DFT results

Within r2SCAN with independent particles and HSE06's gap, at long wavelengths, cassiterite (SnO2) is found to have an IPA birefringence Δn(0) in the static limit of 0.079 and a n(0) (IPA) of 1.94. In the lab, it shows a size of the birefringence of 0.097 (cassiterite (rutile), at 589 nm) and a refractive index of 2 (at 589 nm).

Within r2SCAN+U, CrMoO4 [C2/m] is found to have a formation energy per atom of -2.10 eV per atom.

Within HSE06 hybrid DFT, Mg2Ge2As3P [C2] is found to have a calculated Eg^dir of 1.77 eV, a crystal density of 3.89 g/cm³ and an E_hull (compound itself excluded from the hull) of 13 meV atom⁻¹.

Ge2Se3 [R-3m] was studied in optB86b-vdW, where its calculated electronic band gap equals 0.00 eV. Measurements on Ge2Se3 (amorphous) find an optical gap of 1.8 eV.

CaMg2As2 [P-3m1] was studied in r2SCAN+rVV10, where its κL along the highest-κ direction at 300 K (r2SCAN, BTE) equals 7.74 W m-1 K-1.

Cu2ZnGeSeS3(010) [Cm] was studied in r2SCAN meta-GGA, where its γ_surf equals 0.55 J/m^2.

Ta2Se3 [P21/m] was studied in Meep, on r2SCAN, where its WGP ER (λ = 365 nm) equals 24.8 dB and its wire-grid polarizer transmittance at 365 nm equals 67 %.

Hf6C(0001) [P-3m1] was studied in r2SCAN meta-GGA, where its γ_surf equals 1.92 J/m^2.

Er2Ni2Sn [P4/mbm] was studied in r2SCAN meta-GGA, where its V/N equals 19.0 Å³ per atom.

Within r2SCAN meta-GGA, Er2Cu2Pb [P4/mbm] is found to have an intermediate principal plasma energy normalized to the largest of 0.48, a solar absorption efficiency of a flat surface of 39 %, a T_vis (daylight, 200 nm thick film) of 0.00 %, a localised surface plasmon Q factor (−ε1/ε2) for 555 nm light of 0.00, a reflectance (555 nm) of 55 % and a reflectance difference between polarizations at 555 nm of 3 points.

Y3AlSe6(110) [Cmc21] was studied in r2SCAN+rVV10, where its E_vac − E_VBM equals 5.81 eV.

Within GGA-PBEsol, cubic perovskite BaBiO3 (wavelength: 633, thickness: 10) is found to have a redness (a*) of -9, a color coordinate b* of -16, a chroma C* of 18, a solar absorption efficiency of a flat surface of 56 %, a T_vis (daylight, 10 nm thick film) of 90 % and a spectral bandwidth of optical hyperbolicity of 0.00 eV.

Within r2SCAN meta-GGA, GaTa3O9 [Pmc21] is found to have a formation energy per atom of -2.81 eV per atom.

LiCa3OsO6 [R-3c] was studied in r2SCAN meta-GGA, where its maximum local magnetic moment equals 1.31 μ_B, its saturation magnetization equals 0.00 T and its energetic preference for ferromagnetism over the lowest-lying alternative ordering equals -50 meV per magnetic atom. In the lab, it shows an ordered moment of 2.2 μB (for Os, neutron powder diffraction).

Within r2SCAN meta-GGA, V4SiC3 [P63/mmc] is found to have a phonon-limited resistivity along the most conductive direction at 300 K of 56.21 micro-ohm cm.

Within r2SCAN meta-GGA, AgAlSeS [I212121] is found to have a V/N of 22.8 Å³ per atom.